DFT results

With PBEsol, we obtain for In3Ga2Sb5 (I-4m2) a mean atomic volume of 32 Å³ per atom.

With r2SCAN, we obtain for SrSnSb2O8 (C2/m) a mean atomic volume of 15 Å³ per atom.

With r2SCAN, we obtain for SnCd2S2Se (I4mm) ((110)-plane biaxial strain: +1.5%) a mean atomic volume of 23 Å³ per atom.

With HSE06, we obtain for PdNiGe2 (P21/m) (-1.2% uniaxial strain along [001]) a mean atomic volume of 15 Å³ per atom.

Calculations on Co4NiCu3 (R-3m) (at a pressure of 7.5 GPa) with PET-OMat-S (machine-learned potential) yield a mean atomic volume of 11 Å³ per atom.

Calculations on Mn2Ir4InAl (P4/mmm) with PET-OMat-S (machine-learned potential) yield a mean atomic volume of 15 Å³ per atom.

Experimentally, C6H11Cl3O2 (P21/c) has a volume of 11.32 Å³/atom (223 K, diffraction). With HSE06+D3, we obtain for C6H11Cl3O2 (P21/c) a mean atomic volume of 10 Å³ per atom.

Calculations on BaNa2GeSSe3 (P1) with HSE06 yield a mean atomic volume of 26 Å³ per atom.

Calculations on FeSeO (P2_1/c) with SOGGA yield a mean atomic volume of 11 Å³ per atom.

Calculations on Sr4CuAuBi2 (P4/mmm) with HSE06 yield a mean atomic volume of 32 Å³ per atom.

With r2SCAN, we obtain for Zn4S3Te (R3m) (at a pressure of 4 GPa) a mean atomic volume of 21 Å³ per atom.

With PBEsol, we obtain for CsPbCoH6 (Cm) a mean atomic volume of 14 Å³ per atom.